Computed values

HSE06 predicts that the (110) surface of Ca2AuGa (P4/mmm) (10.1 Å film) has a computed band gap of 0.00 eV.
LDA predicts that TiGeO₄(100) surface (C2/m, No. 12) (4.7 Å film) has a computed band gap of 1.82 eV.
r2SCAN gives Sr₃SeTe₂(100) surface (Immm, No. 71) (9.1 Å film) a computed band gap of 2.27 eV.
HSE12s gives Hf₂ZrCoCu₂Al₃ (Amm2, No. 38) a computed band gap of 0.00 eV.
HSE06 gives the (100) surface of SrO2 (Cmcm) (12.9 Å film) a computed band gap of 3.94 eV.
PBEsol predicts that the (11-20) surface of ScSe (P-6m2) (5.4 Å film) has a computed band gap of 0.00 eV.
HSE06 gives TiRu₅Al₄ (P4/mmm, No. 123) a computed band gap of 0.00 eV.
HSE06+D3(BJ) gives a sheet of LuHCl (R-3m) (1 layer) a computed band gap of 0.00 eV.
HSE06 gives ZrTiO4 (I-4m2) a computed band gap of 3.80 eV. In the lab, ZrTiO4 (alloy, Pbcn) shows a band gap of 3.65 eV (diffuse reflectance at room temperature).
LDA gives the (11-20) surface of Ba2AuP (R3m) (9.1 Å film) a computed band gap of 0.64 eV.
PBEsol+D3(BJ) gives BaMgH₄ (Cmcm, No. 63) a computed band gap of 2.05 eV.
PBEsol gives CsZn2BO3Cl2 (R32) a computed band gap of 3.89 eV.
AM05 predicts that Sr₂Pt₂In(100) surface (C2/c, No. 15) (19.9 Å film) has a computed band gap of 0.00 eV.
HSE06 gives ordered In₀.₆Al₀.₄As₀.₂Sb₀.₈(100) surface (C2, No. 5) (9.9 Å film) a computed band gap of 1.33 eV.
HSE06 gives In2AlAsSb2 (I-4m2) a computed band gap of 0.72 eV.
HSEsol gives ordered Cd₀.₈Hg₀.₂Se₀.₄Te₀.₆(010) surface (R3m, No. 160) (6.7 Å film) a computed band gap of 1.98 eV.